Q: What does rev-vdW-DF2 give for SiNBr (Pca21)?
A: The formation enthalpy is -1.0 eV atom⁻¹.

Q: What does r²SCAN give for YSc4N5 (C2/m)?
A: The formation enthalpy is -2.1 eV atom⁻¹.

Task: estimate the r²SCAN+U result for Ti2RuO5 (Pmn21).
Answer: formation enthalpy -2.7 eV atom⁻¹

Task: estimate the r²SCAN+rVV10 result for MgSbTe3 (P-3m1) (non-spin-polarized).
Answer: formation enthalpy -0.4 eV atom⁻¹

Q: What does r²SCAN+rVV10 give for Cs2HgS2 (Pbam)?
A: The formation enthalpy is -1.0 eV atom⁻¹.

Q: What does r²SCAN give for Ti2NbTc (Fm-3m)?
A: The formation enthalpy is -0.1 eV atom⁻¹.

Q: What does r²SCAN give for Ba2C (P21/c)?
A: The formation enthalpy is 0.6 eV atom⁻¹.

Q: What does r²SCAN give for Ta4B3 (Cm)?
A: The formation enthalpy is -0.7 eV atom⁻¹.

Task: estimate the r²SCAN+rVV10 result for NbMn2 (I4/mmm) (non-spin-polarized).
Answer: formation enthalpy 0.3 eV atom⁻¹
Measurements on NbMn2 (P63/mmc) find a formation enthalpy of -45.2 kJ/mol, or -0.156 eV per atom (at 298 K, by drop calorimetry).

Task: estimate the r²SCAN result for Zn2GaMoO5 (P3m1).
Answer: formation enthalpy -1.8 eV atom⁻¹

Q: What does r²SCAN give for perovskite magnesium metagermanate?
A: The formation enthalpy is -2.3 eV atom⁻¹.
Experimentally, MgGeO3 (phase not stated) has a formation enthalpy of -1208.3 kJ/mol, or -2.5046 eV/atom (298 K).

Q: What does r²SCAN give for YMn2Co (Cmcm)?
A: The formation enthalpy is -0.1 eV atom⁻¹.

Q: What does r²SCAN+U+rVV10 give for α-vanadia?
A: The formation enthalpy is -2.3 eV atom⁻¹.
Experimentally, V2O5 (Pmmn) has a formation enthalpy of -1552 kJ/mol (298 K).

Q: What does r²SCAN give for TiO2 (titania) (P42/n)?
A: The formation enthalpy is -3.2 eV atom⁻¹.
Experimentally, TiO2 (tetragonal (γ)) has a formation enthalpy of -944 kJ/mol (298 K).

Q: What does r²SCAN give for SrNbVO6 (C2)?
A: The formation enthalpy is -3.0 eV atom⁻¹.

Task: estimate the r²SCAN+U result for Mo3O5 (Pmmm).
Answer: formation enthalpy -1.7 eV atom⁻¹